Crystal & Symmetry & System & Method & Remark & Result & experiment \\
\hline
cubic MnIrCoGe & F$\bar{4}$3m & P = 12 GPa & r2SCAN-L & - & net spin moment 1.25 μ_B/atom & - \\
Cu2TlGaSe4 & I-4 & - & LDA & - & formation energy from the elements -0.33 eV/atom & - \\
monoclinic ordered SrLaAgSe$_{1.5}$S$_{1.5}$ & Cm & - & r2SCAN+D3(BJ) & doubtful: it includes the strain energy of another functional's geometry & SrLaAgSe$_{3}$–SrLaAgS$_{3}$ mixing energy (C2/m endmembers as reference) 17.27 meV atom⁻¹ & - \\
hexagonal ordered PdIn$_{0.5}$Al$_{0.5}$ & P6$_{3}$/mmc & - & r²SCAN & - & N(E) within ~0.2 eV of E$_{F}$ 0.298 states/eV per atom; relative total energy (P4/mmm phase taken as zero) 51.07 meV atom⁻¹ & - \\
cubic Ba$_{2}$ScHfO$_{6}$ & Fm$\bar{3}$m & - & r²SCAN & - & isotropic Poisson ratio (VRH) 0.261; longitudinal acoustic velocity (polycrystalline average) 6.182 km/s; transverse sound velocity v$_{t}$ of the polycrystalline aggregate 3.518 km/s; Debye temperature from elastic wave velocities 476.5 K & - \\
tetragonal Li$_{2}$ZnGeTe$_{4}$ & I$\bar{4}$2m & - & HSE & - & computed minimum direct band gap 1.370 eV; hole eff. mass (directional harmonic avg.) 0.369 m0 & - \\
rhombohedral LaAlGa$_{2}$O$_{6}$ & R$\bar{3}$ & - & HSE12 & - & computed bandgap energy 5.88 eV & - \\
NaInSe2 & I-42d & on the lattice of NaGaSe2 & r²SCAN & - & computed bandgap energy 2.15 eV & - \\
rhombohedral Na$_{2}$CaSnBr$_{6}$ & R3 & - & MACE-MPA-0 (machine-learned potential) & - & single-crystal elastic constant C44 9.58 GPa; isotropic Poisson ratio (VRH) 0.323; longitudinal acoustic velocity (polycrystalline average) 2.947 km/s; transverse sound velocity v$_{t}$ of the polycrystalline aggregate 1.507 km/s; Debye temperature from elastic wave velocities 156.6 K & - \\
tetragonal NaCdPO$_{4}$ & I$\bar{4}$ & - & HSE & - & computed bandgap energy 4.95 eV & - \\
Mg3ZnS3Te & Pm & - & GGA-PBEsol & - & formation energy from the elements -1.13 eV/atom & - \\
tetragonal Cr$_{2}$Pt$_{3}$ & I4/mmm & - & r²SCAN & doubtful: it relaxed to a cell whose proportions differ from the given one's by over 8% & lowest zone-center optical phonon frequency (negative if imaginary) 68.29 cm^-1 & - \\
Pd4InGaAl4 & C2/m & at 9 GPa & MACE-MPA-0 (machine-learned potential) & - & lowest zone-center optical phonon frequency (negative if imaginary) 44.52 cm^-1 & - \\
tetragonal Ti$_{4}$C & I4$_{1}$/amd & - & GGA-PBEsol & doubtful & ab-plane electron-phonon resistivity at 300 K 192.1 μΩ·cm; e-ph resistivity at 300 K (I ∥ c) 106.5 μΩ·cm; λ$_{ep}$ 0.979; conduction-electron mean free path at 300 K 0.959 nm & - \\
rhombohedral AgAl$_{4}$ & R$\bar{3}$m & - & GGA-PBEsol & - & N(E) within ~0.2 eV of E$_{F}$ 0.357 states/eV per atom & - \\
tetragonal TaRu$_{2}$Pt & I$\bar{4}$m2 & - & HSE & - & V/N 14.6 Å³ per atom & - \\
tetragonal AgAl$_{2}$AsSe$_{2}$ & I$\bar{4}$m2 & - & PET-OMAD-S (machine-learned potential) & - & G$_{VRH}$ 24.06 GPa; Young's modulus (Voigt–Reuss–Hill average) 63.97 GPa; single-crystal elastic constant C11 103.3 GPa; single-crystal elastic constant C12 32.10 GPa; single-crystal elastic constant C13 51.65 GPa; single-crystal elastic constant C33 85.48 GPa & - \\
orthorhombic In$_{2}$Al$_{2}$NP$_{3}$ & Amm2 & - & GFN1-xTB (tight binding) & - & lowest zone-center optical phonon frequency (negative if imaginary) 20.81 cm^-1 & - \\
tetragonal RhIn$_{2}$ & P4/mmm & - & HSE & doubtful: it includes the strain energy of another functional's geometry & formation energy from the elements -0.50 eV/atom & - \\
trigonal Cu$_{3}$AuInSn & P3m1 & - & GGA-PBEsol & - & ρ$_{0λ}$ along c 12.07 10⁻¹⁶ Ω m² & - \\
InPS3 & C2/m & - & r2SCAN+D3(BJ) & doubtful & hole eff. mass (directional harmonic avg.) 0.598 m0 & - \\
TaAlRu4 & F-43m & - & r²SCAN & - & V/N 15.0 Å³ per atom & - \\
triclinic AgZnVSO$_{3}$ & P1 & - & HSE & - & computed bandgap energy 3.13 eV & - \\
rhombohedral Ga$_{3}$Al$_{2}$P$_{2}$Bi$_{3}$ & R3m & - & r²SCAN & metallic, and in good metals electrons carry most of the heat; the lattice part leaves out scattering by electrons, so may be too high & lowest zone-center optical phonon frequency (negative if imaginary) 27.25 cm^-1; mean phonon thermal conductivity κ$_{ph}$ at a temperature of 300 K 8.325 W/m·K; in-plane (⊥ c) lattice thermal conductivity at 300 K 10.12 W/m·K; average lattice thermal conductivity of the isotopically pure crystal at 300 K 8.363 W/m·K & - \\
tetragonal Mg$_{2}$Y$_{3}$Sc & P4/mmm & - & HSE & - & V/N 28.5 Å³ per atom & - \\
orthorhombic Ca$_{2}$MgPAs & Cmc2$_{1}$ & - & HSE & - & computed minimum direct band gap 2.265 eV & - \\
rhombohedral Ta$_{2}$AlC & R$\bar{3}$m & - & HSE & without LO-TO splitting & top zone-centre optical mode 713 cm^-1 & - \\
rhombohedral ZnCN$_{2}$ & R$\bar{3}$m & - & PET-MAD-S 1.6 (machine-learned potential) & - & V/N 10.5 Å³ per atom & ZnCN2 (I-42d): volume 13.16 Å³/atom (293 K, diffraction) \\
PdCuGa2 & P4/mmm & - & PET-OMAD-S (machine-learned potential) & without LO-TO splitting & top zone-centre optical mode 198 cm^-1 & - \\
trigonal AgAlS$_{2}$ & P3m1 & - & GGA-PBEsol & - & computed bandgap energy 1.79 eV & AgAlS2 (chalcopyrite, I-42d): band gap 3.13 eV \\
trigonal MnNiPdO$_{6}$ & P312 & - & LDA & - & net spin moment 0.33 μ_B/atom & - \\
Sn2Ge4Se2Te3S & Cm & - & MACE-MPA-0 (machine-learned potential) & - & Debye temperature from elastic wave velocities 171.6 K & - \\